First-principles data

## Pb2Zn3Se3Te2 (R3m)
HSE06 results
volume: 31 Å³/atom

## Ge (Ia-3)
r2SCAN results
density: 5.706 g/cm³
mean distance to the nearest neighbour: 2.428 Å
lattice constant a: 6.967 Å
mean distance from Ge to its 4 nearest neighbours: 2.489 Å
experiment: density 5846 kg/m³ (δ, cubic, metastable, decompressed from high pressure), a = 6.932 Å

## MoSe3TeZr (P3m1)
HISS results
density of states within about 0.2 eV of the Fermi level: 0.157 states/eV per atom

## F6LiRbZn (P312), +0.75% axial strain in the [0001] direction
r2SCAN results
lattice constant a: 5.116 Å
lattice constant c: 6.139 Å
density: 3.243 g/cm³
mean distance to the nearest neighbour: 1.996 Å
shortest distance from Zn to its first shell of neighbours: 1.885 Å
longest distance from Zn to its first shell of neighbours: 1.885 Å

## S2Ti (P6_3mc), under biaxial strain of +1.6% in the (0001) plane
LDA results
remark: without LO-TO splitting
highest zone-center phonon frequency: 390 cm-1

## Ag2BiGaO4 (P-3m1)
PBEsol results
hole mass (harmonic mean over directions): 1.630 m_e
shear modulus (Hill average): 25.05 GPa
Young's modulus (Hill average): 69.83 GPa
elastic constant C11: 122.7 GPa
elastic constant C12: 71.90 GPa

## CsO6TaTe (P312)
LDA results
calculated band gap: 2.1 eV

## chalcopyrite MgSiP2 (I-42d), -0.75% uniaxial strain along [001]
PET-MAD-S 1.6 (machine-learned potential) results
volume: 21 Å³/atom
experiment: unstrained MgSiP2 (I-42d): volume 20.65 Å³/atom (diffraction)

## CaI6RbSb (P312), under biaxial strain of -0.75% in the (0001) plane
SG4 results
calculated band gap: 2.7 eV

## Ge3S2Se3Sn2 (R3m), under uniaxial strain of -2.25% in the [0001] direction, other dimensions fixed
HSE06 results
calculated smallest direct gap: 0.440 eV

## CdPb3S2Se2 (Pmm2)
HISS results
calculated smallest direct gap: 0.795 eV

## CdSiSr (P6_3/mmc), keeping the SrAgSi lattice
r2SCAN results
mean distance to the nearest neighbour: 2.808 Å
mean distance from the Cd site to its 3 nearest neighbours: 2.502 Å